DFT results

Crystal & Space group & Case & Method & Remark & Result & expt. \\
\hline
Mg2ZnS3 & P3m1 & - & MACE-MPA-0 (machine-learned potential) & - & elastic constant C$_{44}$ 18.17 GPa; Poisson's ratio (Voigt–Reuss–Hill average) 0.334; polycrystalline longitudinal elastic wave velocity v$_{l}$ 5.837 km/s; transverse elastic wave velocity in the polycrystal 2.915 km/s; Θ$_{D}$ (elastic) 346.4 K & - \\
K$_{5}$Ag$_{3}$ & P3m1 & - & PET-OMat-S (machine-learned potential) & - & volume 52.1 Å³ per atom & - \\
PdCu$_{7}$In$_{4}$ & P$\bar{3}$m1 & [11$\bar{2}$0] axis strained uniaxially by +1% & DFT-PBEsol & - & a-axis lattice constant 4.334 Å; c 10.82 Å; ρ 9.456 g/cc; ⟨d$_{NN}$⟩ 2.613 Å; shortest Cu–neighbor distance in the first coordination shell 2.585 Å; maximum first-shell bond length around copper 3.212 Å & - \\
BaHgAs & P63/mmc & - & DFT-PBE & - & DOS within ~0.2 eV of E$_{F}$ 0.543 states/eV per atom & - \\
LaLuO$_{3}$ (lanthanum lutetium oxide) & P3m1 & - & HSE06@PBE & - & theoretical lowest direct band-gap energy E$_{dir}$ 6.418 eV & LaLuO3 (Pnma): optical gap = 5.6 eV (at an unstated temperature, on a single crystal) \\
VSSe & - & two-dimensional crystal, in-plane ε$_{xx}$ = ε$_{yy}$ = +0.5% & PBE+U & doubtful & E$_{vac}$ − E$_{CBM}$ 6.25 eV & - \\
SnSiO4 & Cmmm & +1% biaxial strain in the (001) plane & DFT-PBEsol & - & static dielectric constant ε$_{0}$ 13.1 & - \\
In$_{3}$Ga$_{4}$AlAs$_{8}$ & Pm & +2% isotropic strain within the (001) plane & DFT (r2SCAN) & - & strain energy per atom 8.132 meV/atom; direction-averaged in-plane stress σ$_{ip}$ (positive for tension) 2.576 GPa & - \\
HfZr2Nb2O10 & R-3m & -2% biaxial strain in the (0001) plane & DFT-PBE & - & volume 10.7 Å³ per atom & - \\
Ni$_{3}$Pd & Fm$\bar{3}$m & - & DFT (r2SCAN) & - & volume 11.8 Å³ per atom & - \\
HfGe & P$\bar{3}$m1 & - & DFT (LDA) & without LO-TO splitting & highest Γ-point phonon frequency 252 cm⁻¹ & - \\
LiLaGeP$_{2}$ & Pmmm & - & PET-OMat-S (machine-learned potential) & - & volume 19.4 Å³ per atom & - \\
Li$_{2}$AgBi & F$\bar{4}$3m & - & DFT-PBEsol & - & volume 19.0 Å³ per atom & volume = 19.10 Å³/atom (diffraction) \\
Ta$_{2}$NbSi$_{6}$ & C222 & pressure: 2.5 GPa & DFT-PBEsol & - & density of states at the Fermi level 0.356 states/eV per atom & - \\
GaAlN2 & R-3m & +2% biaxial strain in the (0001) plane, other dimensions held & DFT-PBEsol & - & strain energy per atom 13.90 meV/atom; direction-averaged in-plane stress σ$_{ip}$ (positive for tension) 12.16 GPa & - \\
chalcopyrite beryllium silicon nitride & - & [001] axis strained uniaxially by +1.6% & HSE06@PBE & - & theoretical lowest direct band-gap energy E$_{dir}$ 4.984 eV & - \\